How well do first-principles methods describe UO2 (Fm-3m)?

Formation energy
- calculated, HSE06, corrected for spin-orbit coupling: -3.791 eV/atom
- calculated, DFT-HSE06: -3.785 eV/atom
- calculated, PBE+D3: -3.239 eV/atom
- calculated, DFT-PBEsol: -3.281 eV/atom
- calculated, DFT-r2SCAN: -3.671 eV/atom
- calculated, PBE0: -3.85 eV/atom
- calculated, revPBE+D3: -3.103 eV/atom
- calculated, DFT (LDA): -3.525 eV/atom
- calculated, BLYP: -3.502 eV/atom
- calculated, vdW-DF-cx: -3.354 eV/atom
- calculated, r2SCAN+rVV10: -3.692 eV/atom
- calculated, RPBE: -3.087 eV/atom
- calculated, DFT-PBE: -3.262 eV/atom
- calculated, optB88-vdW: -3.595 eV/atom
- expt.: -1085 kJ/mol, or -3.748 eV/atom (formation enthalpy, 298 K)